{"compound": "cubic HgSe2", "space_group": "Pa-3", "method": "PBE+D3(BJ)", "remark": "without LO-TO splitting", "highest zone-center phonon [cm-1]": 253}
{"compound": "B2 NiGa", "space_group": "Pm-3m", "method": "DFT-PBEsol", "remark": "without LO-TO splitting", "highest zone-center phonon [cm-1]": 214}
{"compound": "3C-SiC", "space_group": "F-43m", "system": "+0.5% equibiaxial strain in (001)", "method": "EDIP (force field)", "remark": "without LO-TO splitting", "highest zone-center phonon [cm-1]": 1099, "measured": "unstrained SiC (3C (zinc blende), F-43m): highest zone-centre phonon 797.5 cm⁻¹ (292 K, FTIR reflectance)"}
{"compound": "tetragonal TaWAl6", "space_group": "P4/mmm", "method": "EAM (force field)", "remark": "without LO-TO splitting", "highest zone-center phonon [cm-1]": 288}
{"compound": "GeSi3", "space_group": "Fmm2", "system": "-1% uniaxial strain along [001]", "method": "GFN1-xTB (tight binding)", "remark": "without LO-TO splitting", "highest zone-center phonon [cm-1]": 447, "measured": "Si0.75Ge0.25 (diamond-type random alloy, Fd-3m): highest zone-centre phonon 502 cm⁻¹ (film, 300 K, Raman scattering)"}
{"compound": "triclinic YInSiGeO7", "space_group": "P1", "method": "MACE-MPA-0 (machine-learned potential)", "remark": "without LO-TO splitting", "highest zone-center phonon [cm-1]": 938}
{"compound": "hexagonal MgAuP", "space_group": "P-62m", "method": "PET-OMat-S (machine-learned potential)", "remark": "without LO-TO splitting", "highest zone-center phonon [cm-1]": 299}
{"compound": "orthorhombic BaBiO2Cl", "space_group": "Cmcm", "system": "+1% equibiaxial strain in (001)", "method": "PET-OMat-S (machine-learned potential)", "remark": "without LO-TO splitting", "highest zone-center phonon [cm-1]": 543}
{"compound": "orthorhombic Pb4SSeTe2", "space_group": "Pmm2", "method": "GFN1-xTB (tight binding)", "remark": "without LO-TO splitting", "highest zone-center phonon [cm-1]": 233}
{"compound": "nickeline (NiAs)", "space_group": "P6_3/mmc", "system": "at a pressure of 10 GPa", "method": "PET-MAD-S 1.6 (machine-learned potential)", "remark": "without LO-TO splitting", "highest zone-center phonon [cm-1]": 338}
{"compound": "γ-MoC", "system": "+1% uniaxial strain parallel to [0001]", "method": "MACE-MPA-0 (machine-learned potential)", "remark": "without LO-TO splitting", "highest zone-center phonon [cm-1]": 501}
{"compound": "hexagonal AgLiSO4", "space_group": "P6_3", "method": "MACE-MPA-0 (machine-learned potential)", "remark": "without LO-TO splitting", "highest zone-center phonon [cm-1]": 1123}
{"compound": "Mn2Fe3Ni5", "space_group": "P2/m", "method": "MACE-MPA-0 (machine-learned potential)", "remark": "without LO-TO splitting", "highest zone-center phonon [cm-1]": 259}
{"compound": "InAl2P3", "space_group": "P3m1", "system": "at 2 GPa", "method": "DFT-PBE", "remark": "without LO-TO splitting", "highest zone-center phonon [cm-1]": 442}
{"compound": "SnSe", "system": "2D sheet", "method": "DFT (LDA)", "remark": "without LO-TO splitting", "highest zone-center phonon [cm-1]": 160}
{"compound": "tetragonal MoAl2", "space_group": "I4/mmm", "method": "PET-OMat-S (machine-learned potential)", "remark": "without LO-TO splitting", "highest zone-center phonon [cm-1]": 335}
{"compound": "tetragonal PbCu2S2", "space_group": "I4/mmm", "method": "PET-OMat-S (machine-learned potential)", "remark": "without LO-TO splitting", "highest zone-center phonon [cm-1]": 263}
{"compound": "rutile GeO2", "space_group": "P4_2/mnm", "system": "+1.6% equibiaxial strain in (001)", "method": "rigid-ion Morse (force field)", "remark": "without LO-TO splitting", "highest zone-center phonon [cm-1]": 943, "measured": "unstrained GeO2 (rutile-type, P42/mnm): highest zone-centre phonon 873 cm⁻¹ (300 K, micro-Raman spectroscopy)"}
{"compound": "cubic TiAg", "space_group": "Pm-3m", "system": "lattice parameters set to LuAg values", "method": "WC", "remark": "without LO-TO splitting", "highest zone-center phonon [cm-1]": 113}
{"compound": "AuAgZn2", "space_group": "Fm-3m", "method": "MACE-MPA-0 (machine-learned potential)", "remark": "without LO-TO splitting", "highest zone-center phonon [cm-1]": 135}
{"compound": "rock-salt ScS", "space_group": "Fm-3m", "method": "DFT-PBEsol", "remark": "without LO-TO splitting", "highest zone-center phonon [cm-1]": 329}
{"compound": "BaS", "space_group": "P63/mmc", "system": "+2.4% uniaxial strain along [1-100], other dimensions held", "method": "DFT-PBE", "remark": "without LO-TO splitting", "highest zone-center phonon [cm-1]": 230, "measured": "unstrained BaS (Fm-3m): highest zone-centre phonon 150 cm⁻¹ (infrared reflection TO mode)"}
{"compound": "TaWS4", "system": "2D sheet, biaxial strain ε∥ = +1.5%", "method": "PET-MAD-S 1.6 (machine-learned potential)", "remark": "without LO-TO splitting", "highest zone-center phonon [cm-1]": 387}
{"compound": "tetragonal InBSb2", "space_group": "P-4m2", "system": "+2% (001) biaxial strain, out-of-plane dimension fixed", "method": "PET-OMAD-S (machine-learned potential)", "remark": "without LO-TO splitting", "highest zone-center phonon [cm-1]": 472}